DFT results

LDA predicts that monoclinic AuInSn (Cm) has a density of states within about 0.2 eV of the Fermi level of 0.391 states/eV per atom.

LDA gives NbWS3Se (P3m1) a density of states within about 0.2 eV of the Fermi level of 0.462 states/eV per atom.

MS2 predicts that an ultrathin sheet of VSe2 has a density of states within about 0.2 eV of the Fermi level of 0.435 states/eV per atom, a spin polarisation near the Fermi level of 70.46 % and a largest spin moment on one atom of 1.228 μB.

r2SCAN gives HfZrTiN3 (P3m1) a density of states within about 0.2 eV of the Fermi level of 0.342 states/eV per atom.

PBEsol gives orthorhombic WMoCo5Ir (Amm2) a density of states within about 0.2 eV of the Fermi level of 0.811 states/eV per atom, a spin polarisation near the Fermi level of 2.11 % and a largest spin moment on one atom of 0.514 μB.

PBE predicts that γ-Ni (-1.5% strain applied along the [110] axis) has a density of states within about 0.2 eV of the Fermi level of 1.666 states/eV per atom, a mean Fermi velocity of 2.873 10⁵ m/s, a spin polarisation near the Fermi level of -79.51 %, a largest spin moment on one atom of 0.672 μB, an energy relative to the unstrained cell of 2.648 meV/atom and a uniaxial stress, positive in tension of -5.155 GPa. As measured, unstrained Ni (Fm-3m) has an ordered moment of 0.62 μB (for Ni, neutron scattering).

PBE gives ScHfFe4 (F-43m) a density of states within about 0.2 eV of the Fermi level of 0.625 states/eV per atom, a spin polarisation near the Fermi level of 13.80 % and a largest spin moment on one atom of 1.922 μB.

rev-vdW-DF2 predicts that tetragonal InGa2PBi2 (I-4m2) ((001)-plane biaxial strain: -3%) (remark: doubtful: the average over energy may be far from the value at the Fermi level itself, and can even change the other way) has a density of states within about 0.2 eV of the Fermi level of 0.190 states/eV per atom.